* Pt5CoSi2Ge in Pm, -1% biaxial strain in the (001) plane: PBEsol magnetic moment 0.05 μB per atom
* Ruddlesden–Popper Sr₃Ru₂O₇ in I4/mmm, no. 139: PBEsol density of states within about 0.4 eV of the Fermi level 0.473 states/eV per atom, spin polarisation near the Fermi level -14.22 %
* Sn₅Mg₃O₈ in P4mm, no. 99: rev-vdW-DF2 electron effective mass 0.60 electron masses
* ThPt2Ge2 in P4/nmm, +1% biaxial strain in the (001) plane: PBEsol (remark: doubtful) energy relative to the unstrained cell 1.633 meV/atom
* Hf₃ScTi₄Si₈ in Pm, no. 6, (001) biaxial strain, ε = +0.8%: PBEsol computed band gap 0.00 eV
* CuNi₇C₂ in P4/mmm, no. 123: AM05 magnetic moment 0.18 μB per atom
* crednerite CuMnO₂: WC (remark: not the ground state) formation energy -1.26 eV per atom
* TiNb₂N₃ in P3̄m1, no. 164: SevenNet-l3i5 (machine-learned potential) (remark: without LO-TO splitting) highest zone-center phonon 572 cm⁻¹
* TaTiGe2Si2 in F222: PBE lowest optical phonon at the zone centre (negative if imaginary) 119.9 cm⁻¹
* Mn₂OSe in P4̄m2, no. 115, (001) biaxial strain, ε = +2%: rVV10+U magnetic moment 0.00 μB per atom
* Co₃NiSi₈ in C2/m, no. 12: PBE volume 12.9 Å³ per atom
* Cd3SSeTe in P3m1: PW91 formation energy -0.55 eV per atom
* In in Im-3m: LDA density of states within about 0.2 eV of the Fermi level 0.441 states/eV per atom, mean Fermi velocity 15.53 10⁵ m/s, elastic constant C11 47.92 GPa, elastic constant C12 50.35 GPa, elastic constant C44 11.36 GPa
* TaMoRuCo in Pmmm, no. 47: TPSS density of states within about 0.2 eV of the Fermi level 1.009 states/eV per atom, mean Fermi velocity 4.581 10⁵ m/s
* BaN₂ in C2/c, no. 15: PET-OMat-S (machine-learned potential) volume 19.4 Å³ per atom; vs observed: volume = 18.37 Å³/atom (295 K, diffraction)
* KLaHf2O6 in P4/mmm: PBEsol shear modulus (Hill average) 97.52 GPa, Young's modulus (Hill average) 247.7 GPa, elastic constant C11 345.8 GPa, elastic constant C12 71.24 GPa, elastic constant C13 101.3 GPa
* Y₂ScBiO₆ in R3, no. 146: SevenNet-0 (machine-learned potential) (remark: without LO-TO splitting) highest zone-center phonon 557 cm⁻¹
* Mn3Fe3Pb2 in P-6m2, on the lattice of Mn3Fe3Sn2: PBEsol density of states within about 0.2 eV of the Fermi level 0.736 states/eV per atom, spin polarisation near the Fermi level 35.98 %, largest spin moment on one atom 1.860 μB
* Pb2TiSnO6 in Pmm2, at 8 GPa: PBEsol hole mass (harmonic mean over directions) 0.508 m_e
* SnGeSe2, sheet, +3% biaxial strain in its plane: rev-vdW-DF2 electron affinity 4.08 eV
* TaVNb2S8, sheet: WC density of states within about 0.2 eV of the Fermi level 0.570 states/eV per atom, largest spin moment on one atom 1.058 μB
* MgHgS₂ in R3m, no. 160, (0001) biaxial strain, ε = +1.5%: r2SCAN strain normal to the (0001) plane -1.313 %
* Zr₃Si₃N₈ in R3̄m, no. 166: BLYP electron effective mass 0.55 electron masses
* tetragonal CsO2 in I4/mmm, +1% biaxial strain in the (001) plane: PBEsol volume 22.6 Å³ per atom; vs observed: unstrained CsO2 (I4/mmm): volume = 24.55 Å³/atom (diffraction)
* TiTaC₂ in R3̄m, no. 166, (0001) biaxial strain, ε = -3%: PBEsol strain normal to the (0001) plane 1.964 %
* half-Heusler NiMnSb: PET-OMat-S (machine-learned potential) volume 17.2 Å³ per atom; vs observed: volume = 17.23 Å³/atom (diffraction)
* GeSc₂Se₂Te₂ in I4̄m2, no. 119: r2SCAN lattice constant a 5.779 Å, lattice constant c 10.99 Å, density 5.211 g/cm³, mean distance to the nearest neighbour 2.780 Å
* A-La₂O₃, (0001) biaxial strain, ε = -1.5%: r2SCAN computed band gap 4.30 eV; vs observed: unstrained La2O3 (P-3m1): band gap = 6.0 eV
* Bi₂FeNiO₆ in R3, no. 146, +1.5% [0001] uniaxial strain: PBEsol magnetic moment 0.40 μB per atom
* Ga6Se7 in P21/m, at 4 GPa: PBEsol volume 19.7 Å³ per atom
* NiSi2 in Fm-3m: PBE density of states within about 0.2 eV of the Fermi level 0.292 states/eV per atom, mean Fermi velocity 6.740 10⁵ m/s
* MnCoNi6 in P4/mmm, +2% uniaxial strain along [001], other dimensions held: PBEsol mean distance to the nearest neighbour 2.465 Å, shortest distance from Co to its first shell of neighbours 2.465 Å, longest distance from Co to its first shell of neighbours 2.465 Å